| formula | symmetry | system | measured | theory | remark | result |
|---|---|---|---|---|---|---|
| ordered GeS0.5Te0.5 | Cm | +2.4% uniaxial strain along [100], other dimensions held | - | hybrid DFT (HSE06) | - | theoretical minimum direct band gap 1.060 eV |
| KLaO2 | R-3m | - | - | DFT (PBEsol) | without LO-TO splitting | maximum zone-center phonon frequency (no LO-TO splitting) 413 cm-1 |
| Ti3Co3Ge2Si | P-6 | -2% biaxial strain in the (0001) plane | - | DFT (PBEsol) | - | out-of-plane strain ε⊥ for the (0001) orientation 2.006 % |
| zinc blende ZnTe | - | -2% biaxial strain in the (110) plane | unstrained ZnTe (zincblende, F-43m): density = 5.72 g/cm³ (300 K) | DFT (PBE) | - | density 5.572 g/cc; ⟨dNN⟩ 2.643 Å; shortest bond length from Te to its first coordination sphere 2.643 Å; maximum first-shell bond length around tellurium 2.665 Å; out-of-plane strain ε⊥ for the (110) orientation 1.472 % |
| Pb3Si | R3m | - | - | DFT-LDA | - | density of states N(E) averaged over approximately EF ± 0.2 eV 0.296 states/eV per atom |
| Ga3PO7 | R3m | - | - | hybrid DFT (HSE06) | - | theoretical band gap 5.39 eV |
| VHfO4 | Cmmm | +1.6% uniaxial strain along [100] | - | SevenNet-0 (machine-learned potential) | - | cell volume per atom 11.6 A^3/atom |
| kesterite SnCu2MgS4 | - | +1.5% uniaxial strain along [001] | - | DFT (PBEsol) | - | electron effective mass m* 0.09 m_0 |
| AgSrAs | P63/mmc | - | - | DFT (r2SCAN) | - | bulk elastic modulus 56 GPa |
| Hf2SiN4 | Cc | - | - | DFT-LDA | - | theoretical band gap 2.22 eV |
| ordered Ge0.7Si0.3 | R3m | -3% biaxial strain in the (0001) plane | - | DFT (PBEsol) | - | cell volume per atom 21.0 A^3/atom |
| MoW2Nb | Pm | at 2 GPa | - | DFT (r2SCAN) | - | unit-cell parameter a 2.756 Å; lattice constant b 4.501 Å; c-axis length 5.297 Å; density 14.27 g/cc; ⟨dNN⟩ 2.751 Å; shortest bond length from Mo to its first coordination sphere 2.749 Å |
| CrMoCN | P3m1 | +2% biaxial strain in the (0001) plane | - | PBE+rVV10L | - | DOS at EF 0.679 states/eV per atom; Fermi-surface average of vF 2.262 10⁵ m/s; near-EF spin polarization 44.67 %; max. atomic spin moment ms 1.088 μB |
| GaInPAs | P-4m2 | - | - | HSE06@PBE | - | theoretical minimum direct band gap 0.864 eV |
| SnP3 | R-3m | at 8 GPa | SnP3 (R-3m) at ambient pressure: volume = 20.65 Å³/atom (diffraction) | PET-MAD-S 1.6 (machine-learned potential) | - | cell volume per atom 18.4 A^3/atom |
| AgCuBr2 | P3m1 | +1% biaxial strain in the (0001) plane | - | DFT (PBE) | - | out-of-plane strain ε⊥ for the (0001) orientation -0.948 % |